According to RPBE, the (111) surface of W in Im-3m (10.1 Å film) has a theoretical energy gap of 0.00 eV. As measured, bulk W (Im-3m) has a band gap of 0 eV (a metal, no gap). At the DFT-PBE level, Ta4NbC5 in C2/m shows a density of states N(E) averaged over approximately EF ± 0.4 eV of 0.328 states/eV per atom. According to DFT (LDA), the point defect H_{i} (q = 0) in Ti2Ge2SeS in P4mm (24-atom cell, from the pure elements) has a defect formation enthalpy ΔHf of 1.02 eV. According to DFT-PBEsol, the point defect B_{C} in Zr2CN in R-3m (14.3% B) has an a-axis lattice constant of 3.272 Å, a unit-cell parameter c of 16.04 Å, an average distance from the dopant site to its 6 nearest neighbors of 2.337 Å and a relative change in volume per atom of 0.816 %.